Simulation summary

We ran HSE06 on CsHBr$_{4}$ (Cm) and found that its calculated smallest valence-to-conduction band separation at the same k-point is 3.46 eV.
When GeNbS$_{2}$ (P6$_{3}$/mmc) (wavelength: 633, thickness: 10) is calculated with PBE, from the optical spectrum, the free-carrier plasma frequency ω$_{p}$ is 3.93 eV.
We ran r2SCAN+D4 on ICl (P63/m) and found that its volume is 40 Å³/atom. Experiment gives ICl (P21/c) a volume of 35.72 Å³/atom (diffraction).
When BeCd$_{2}$Si$_{2}$O$_{7}$ (P-42$_{1}$m) is calculated with r2SCAN, the m$_{h}$* along the heaviest direction is 12.66 m_e, the energy separation to the next band at the valence band maximum is 0.26 eV, the closest approach in energy of the next band to the lowest conduction band in the vicinity of the CBM is 2.80 eV, the closest approach in energy of the top valence band to the next lower band around the VBM is 0.00 eV, the energy of the lowest opposite-spin conduction state above the conduction band minimum is 0.00 eV and the magnitude of the exchange splitting of the valence band edge is 0.00 eV.
When MgCuAl2 (Cmcm) is calculated with r2SCAN, the flat-surface solar absorptance is 31 %, the negative of the ratio of the real to the imaginary part of the permittivity at 250 nm is 1.97, the R(250 nm) is 74 %, the visible light transmittance of a film 10 nm thick is 13 %, the ΔR between polarizations at 250 nm is 6 points and the ratio of the second-largest to the largest principal plasma energy is 0.98.
When InSr$_{2}$ (I4/mmm) is calculated with r2SCAN, the flat-surface solar absorptance is 35 %, the negative of the ratio of the real to the imaginary part of the permittivity at 555 nm is 1.22, the R(555 nm) is 61 %, the visible light transmittance of a film 10 nm thick is 59 %, the ΔR between polarizations at 555 nm is 19 points and the ratio of the second-largest to the largest principal plasma energy is 0.98.
We ran r2SCAN on Na$_{3}$PO$_{4}$ (Pnma) and found that its volume is 12 Å³/atom.
When ReSrN$_{3}$ (R3c) is calculated with r2SCAN, the total magnetic moment per atom is 0.0 μ_B/atom.